Computed values

[PBE+D3(BJ)] MgSiO3 in C2/m, (001) surface, 11.1 Å film: EA = 3.75 eV
[LAK] ordered In0.5Ga0.5P in No. 156, (11-20)-oriented surface, 8.0 Å film: EA = 3.60 eV
[LDA] MoO3, P substituting for O (site 1 of 3) in a sheet, 4.17% P (remark: doubtful): EA = 7.28 eV
[rev-vdW-DF2] PbBr2 in No. 164, sheet, 1 layer: EA = 4.41 eV
[HSE06] bct C in No. 139, (101)-oriented surface, 6.5 Å film, hydrogen-capped: EA = 0.88 eV
[HSE06@PBE] wurtzite GaN, (10-10)-oriented surface, 11.2 Å film: EA = 3.90 eV; vs experiment: electron affinity = 4.06 eV ((10-10) face, scanning tunnelling spectroscopy in vacuum)
[PBEsol] FeAsCl in No. 31, (010)-oriented surface, 22.9 Å film (remark: doubtful): EA = 4.72 eV
[LDA] Bi2Sb2SeSTe4 in Cm, sheet, 3 layers (remark: doubtful): EA = 5.78 eV
[vdW-DF-C09] LaCoSi in No. 129, (100)-oriented surface, 4.1 Å film: EA = 2.79 eV
[LAK] CdS, (110) film, about 10 Å thick: EA = 4.09 eV
[PBE+D3] MgZnSe2, (11-20) film, about 8 Å thick ({110} on the underlying cubic axes), with Te for the outermost Se: EA = 3.60 eV
[RPBE] BaZnPF in No. 129, (100)-oriented surface, 4.2 Å film: EA = 2.71 eV